According to r²SCAN, AgAlO2 [P63/mmc] (-1.5% biaxial strain in the (11-20) plane) has a strain energy Es of 7.092 meV atom⁻¹ and an average in-plane stress (σxx + σyy)/2 (tensile > 0) of -7.073 GPa. According to optB88-vdW, Ti₂Rh₂AsP [P4̄m2] has a volume of 16.6 Å3/atom. According to PET-OMAD-S (machine-learned potential), K₂TlGaSe₆ [Cm] has a bulk elastic modulus of 17 GPa. At the HISS+SOC level, BaBeAsH [P3m1] shows a computed bandgap energy of 2.27 eV. At the HSE level, LaAuSb [P3m1] shows a lowest q = 0 optical phonon frequency ν_opt (minus sign if imaginary) of 62.08 1/cm. According to GGA-PBEsol, Sc₃CuO₆ [P1̄] (on the lattice of Gd3CuO6) has a computed bandgap energy of 0.55 eV. At the GGA-PBEsol level, ZrNi₂Si₂ [I4/mmm] shows a lowest q = 0 optical phonon frequency ν_opt (minus sign if imaginary) of 171.1 1/cm. In experiments on unstrained FeSi2 (P4/mmm), the volume is 12.47 Å³/atom (diffraction). According to PET-OMat-S (machine-learned potential), iron disilicide (FeSi₂) [Fm3̄m] (+3.6% biaxial strain in the (001) plane) has a volume of 13.6 Å3/atom.